Simulation summary

Calculations on Ge7C [Pm] with LDA yield a softest optical mode frequency at q = 0 (negative if unstable) of 53.70 cm-1.

With LMBJ, we obtain for rhombohedral LaGaO3 [R-3c] (-2% uniaxial strain along [0001]) a calculated energy band gap of 4.5 eV. As measured, unstrained LaGaO3 (Pnma) has a band gap of 4.4 eV.

With LDA, we obtain for ordered Sb1.5As2.5Ga [R3m] a formation energy of 0.1 eV/atom.

Calculations on GeSi11 [Pmm2] with LDA yield a softest optical mode frequency at q = 0 (negative if unstable) of 90.93 cm-1.